Simulation summary

DFT (PBE) run on rock-salt CaSe in Fm-3m, (001) surface, 14.7 Å film finished: calculated smallest direct gap = 2.189 eV [experiment: bulk CaSe (Fm-3m): smallest direct gap = 4.9 eV]
DFT (PBEsol) run on FeCo₂Pd₃ in Cm finished: mean distance from Co to its 12 nearest neighbours = 2.620 Å, mean distance from Pd to its 12 nearest neighbours = 2.650 Å
DFT (PBE) run on B27 iron monoboride(0 0 1) slab, 4.0-Å-thick slab finished: work function = 4.7 eV [experiment: FeB (Pnma): work function = 3.6 eV]
DFT-LDA run on ZrTiN₂ in R3̄m finished: density of states within about 0.4 eV of the Fermi level = 0.383 states/eV per atom
r2SCAN+D4 run on InSe (indium(II) selenide), free-standing 2D crystal finished: ionization potential = 6.2 eV
PET-OMat-S (machine-learned potential) run on PtSn4 in Ccce finished: volume = 25 Å³ per atom [experiment: volume = 23.39 Å³/atom (diffraction)]
PBE+D3(BJ) run on orthorhombic cadmium diphosphide(0 1 0) slab, 11.0-Å-thick slab finished: ionization potential = 4.9 eV
WC run on TiBiFe₂O₆ in R3 (remark: not the ground state) finished: largest spin moment on one atom = 3.802 μB
SCAN run on 2H-MoTe2 in P63/mmc, sheet, 3 layers finished: electron affinity = 4.0 eV [experiment: MoTe2 (P63/mmc): electron affinity = 4.14 eV (film, 5.6 nm, UPS valence edge combined with the Tauc gap)]
HSE06@PBE run on SiGe₅N₈ in Pm finished: calculated band gap = 3.7 eV
SCAN run on PtSeTe in P3m1, neutral antisite Pt on the Se sublattice (PtSe), 27-atom host supercell finished: density of states within about 0.4 eV of the Fermi level = 0.246 states/eV per atom
HSE06@PBE run on CdZnSn₂O₆ in R3 finished: calculated widest gap near the Fermi level = 2.951 eV, calculated gap between filled and empty levels = 2.951 eV
DFT (PBE) run on SnBiSbTe4 in R3m, sheet, 1 layer (remark: doubtful: it includes the strain energy of another functional's geometry) finished: formation energy = -0.2 eV per atom
rev-vdW-DF2 run on FeOCl in Pmmn, sheet, 2 layers finished: mean distance to the nearest neighbour = 2.049 Å, height between the outermost atoms = 12.96 Å, mean spacing of the layers = 7.811 Å
DFT-LDA run on LaTi3Si4 in Pm finished: formation energy = -0.6 eV per atom
r2SCAN meta-GGA run on Ti2Zn, (001) film, about 11 Å thick, with Hf for the outermost Ti finished: work function = 4.4 eV
DFT (PBE) run on Hf₃ZrS₄Se₄ in P3m1, free-standing 2D crystal, N = 2 layers finished: ionization potential = 5.7 eV
vdW-DF-cx run on TaVO₅(0 1 0) slab in P2₁/m, 5.6-Å-thick slab (remark: doubtful: it includes the strain energy of another functional's geometry) finished: surface energy = 0.7 J/m²
DFT (PBEsol) run on Co₂Cu(112̄0) slab in P3̄m1, 3.7-Å-thick slab finished: net magnetic moment = 1.2 μB per atom
r2SCAN+D3(BJ) run on Hf₂ZrTiSe₈ in P3̄m1 finished: formation energy = -1.5 eV per atom
LAK run on InGaP₂(112̄0) slab in P3m1, 8.0-Å-thick slab (remark: doubtful: it includes the strain energy of another functional's geometry) finished: surface energy = 0.7 J/m²
vdW-DF-cx run on W4Se5Te3 in P3m1, Sb substituting for Te (site 2 of 3), 1 in 9 (remark: doubtful) finished: net spin moment of the cell = 0.001 μB, largest spin moment on one atom = 0.000 μB
revPBE run on Hf₂TiS₆, free-standing 2D crystal finished: electron affinity = 5.3 eV
DFT (PBEsol) run on CaMg2 in P63/mmc, (10-10) surface, 10.8 Å film finished: work function = 3.1 eV